{"formula": "Ag2GeTe2O", "sg": "Cmc21", "xc": "MACE-MPA-0 (machine-learned potential)", "remark": "without LO-TO splitting", "highest Γ-point phonon frequency [cm-1]": 665}
{"formula": "wurtzite boron phosphide", "case": "uniaxial strain ε = +1.6% along [11-20]", "xc": "GFN1-xTB (tight binding)", "strain-induced change in total energy [meV per atom]": 3.162, "uniaxial stress (tension positive) [GPa]": 5.233}
{"formula": "NaSnP", "sg": "P63mc", "xc": "PBEsol on HSE06 bands + SOC", "electron mobility averaged over all directions at 300 K [cm2/V·s]": 227.0, "electron mobility μe in the c direction at 300 K [cm2/V·s]": 152.0, "directionally averaged hole mobility at 300 K [cm2/V·s]": 40.99, "μh (⊥ c, 300 K) [cm2/V·s]": 6.966, "c-axis hole mobility at 300 K [cm2/V·s]": 109.0}
{"formula": "ordered Mg0.5Cd0.5Al2O4", "sg": "F-43m", "xc": "DFT (PBEsol)", "average electronic part of the relative permittivity": 3.401, "long-wavelength index of refraction (isotropic average)": 1.844, "double refraction (ne − no)": 0.000}
{"formula": "r-boron nitride", "sg": "R3m", "case": "pressure: 3 GPa", "measured": "BN (3-layer polytype, R3m) at ambient pressure: optical gap 5.95 eV (8 K, micro-photoluminescence)", "xc": "hybrid DFT (HSE06)", "calculated VBM–CBM gap [eV]": 5.23}
{"formula": "SrZn", "sg": "Cmcm", "xc": "DFT (PBEsol)", "resistivity ρ at 300 K [μΩ-cm]": 35.7}
{"formula": "rhombohedral trinickel diselenide", "sg": "R32", "measured": "formation enthalpy -179.5 kJ/mol, or -0.3721 eV/atom (298.15 K, direct reaction calorimetry)", "xc": "LAK", "remark": "doubtful: it includes the strain energy of another functional's geometry", "formation enthalpy [eV per atom]": -0.22}
{"formula": "WNb5", "sg": "Cmmm", "xc": "hybrid DFT (HSE06)", "remark": "without LO-TO splitting", "highest Γ-point phonon frequency [cm-1]": 211}